Calculated properties

According to r2SCAN meta-GGA, an Au1 Pt2(0001) slab (space group P3̄m1) (d_slab = 13.9 Å) has a DOS within ~0.2 eV of EF of 0.985 states/eV per atom.

According to HSE06 hybrid DFT, Mo substituting for Sr in tetragonal SrTiO3 (space group I4/mcm) (1 in 8) (remark: doubtful) has a theoretical widest band gap in the vicinity of the Fermi level of 1.688 eV. As measured, undoped SrTiO3 (perovskite, I4/mcm) has a band gap of 3.26 eV (single crystal, 3 K, optical absorption).

At the vdW-DF-C09 level, a Ga2 Mn2 Sn1(0001) slab (space group P3̄m1) (d_slab = 5.0 Å) (remark: doubtful: it includes the strain energy of another functional's geometry) shows a surface energy σ of 1.61 J/m².

At the vdW-DF-cx level, Co_Cu in Cu2 Hf1 Se5 Sr2 (space group C2/m) (x_Co = 25%) shows a theoretical HOMO-LUMO gap of 0.000 eV.

According to HSE06 hybrid DFT, Co2 Ta1 Ti1 (space group P4/mmm) has a DOS within ~0.2 eV of EF of 0.199 states/eV per atom and a Fermi-surface average of vF of 6.356 10⁵ m/s.

At the r2SCAN meta-GGA level, ordered Ge₁.₅Sn₁.₅Pb (space group C2) shows a ΔHf of 0.13 eV atom⁻¹.

At the HSE06 hybrid DFT level, Al1 F1 H5 Lu1 (space group I4mm) shows a ΔHf of -0.80 eV atom⁻¹.

At the DFT (PBEsol) level, neutral V_Cu in Ag1 Cu1 Ge1 Hg1 Se4 (space group I4̄) (supercell size: 32 atoms) shows a theoretical HOMO-LUMO gap of 0.000 eV.

At the r²SCAN+D3(BJ)-ATM level, an Ag1 Ti1 Zr1(101) slab (space group P4/nmm) (d_slab = 9.7 Å) shows a work function φ of 3.76 eV.

According to r²SCAN+D3(BJ)-ATM, Cu1 O1 Se1 Y1 (space group P4/nmm) has a ΔHf of -2.22 eV atom⁻¹.

According to BEEF-vdW, a Fe1 Si1 Y1(100) slab (space group P4/nmm) (d_slab = 8.0 Å) has a theoretical bandgap of 0.00 eV.

According to PET-OMAD-S (machine-learned potential), La3Y2 (space group R-3m) has a V/N of 32.7 A^3/atom.

At the DFT-LDA level, Cr_Mo (site 3 of 4) in ordered MoS₀.₅Se₁.₅ (space group Pmm2) (1-in-8 replacement) (remark: doubtful: it includes the strain energy of another functional's geometry) shows a ΔE_sub of 0.85 eV.

At the PBEsol+DMFT level, Co1 Fe2 Ni4 (space group R3m) shows a long-time d-shell moment in the paramagnet (maximum over sites) of 1.819 μ_B and a largest unscreened (instantaneous) d-shell local moment of 2.380 μ_B.

At the SG4 level, Sc_Ta (site 2 of 3) in C2 Ta1 Zr1 (space group P3m1) (1-in-9 replacement) shows a DOS within ~0.4 eV of EF of 0.260 states/eV per atom.

At the r2SCAN meta-GGA level, an ordered GeHf₀.₅Ti₀.₅O₃(112̄0) slab (space group R3m) (d_slab = 11.2 Å) shows a surface energy σ of 0.72 J/m².